Simulation summary

cubic hafnium niobium oxide (Hf3NbO8) (space group Pm-3m) (P = 1.5 GPa) was studied in LDA (VWN) (remark: doubtful: the average over energy may be far from the value at the Fermi level itself, and can even change the other way), where its electronic density of states near the Fermi level (within about 0.4 eV) equals 0.325 states/eV per atom. orthorhombic calcium bromide (ε = +1% along [010], all other strain components zero) was studied in PBEsol, where its average electron effective mass equals 0.78 m0. Within rSCAN, monoclinic lithium nickel titanium sulfide (Li2NiTiS4) (space group P2/m) (remark: doubtful: it includes the strain energy of another functional's geometry) is found to have an enthalpy of formation of -1.24 eV per atom. monoclinic yttrium gallium oxide (YGaO3) (space group C2/m) was studied in r2SCAN (remark: doubtful), where its hole conductivity effective mass (directional harmonic mean) equals 2.013 m0. tetragonal distrontium iridium tetroxide (space group I4/mmm) (P = 3 GPa) was studied in PBE, where its (V − V_0)/V_0 equals -2.090 %. Within PBEsol, LuSi2TaO8 (space group I-4m2) (on the lattice of LaSi2TaO8) is found to have a mean nearest-neighbour distance of 1.755 Å and an average nearest-neighbor distance at the 8-coordinate Lu site of 2.317 Å. Within PBE+U, monoclinic silver copper vanadium oxide (AgCu2VO4) (space group C2/c) is found to have a maximum local spin moment of 0.000 μB. Within r2SCAN, LuAgSn (space group P-62m) is found to have a D_calc of 9.872 g/cm3, a mean nearest-neighbour distance of 2.899 Å, a cell parameter a of 7.267 Å, a c-axis length of 4.430 Å and an average nearest-neighbor distance at the 15-coordinate Lu site of 3.395 Å. In experiments on LuAgSn (P-62m), a = 7.238, c = 4.425 Å (polycrystal, X-ray diffraction).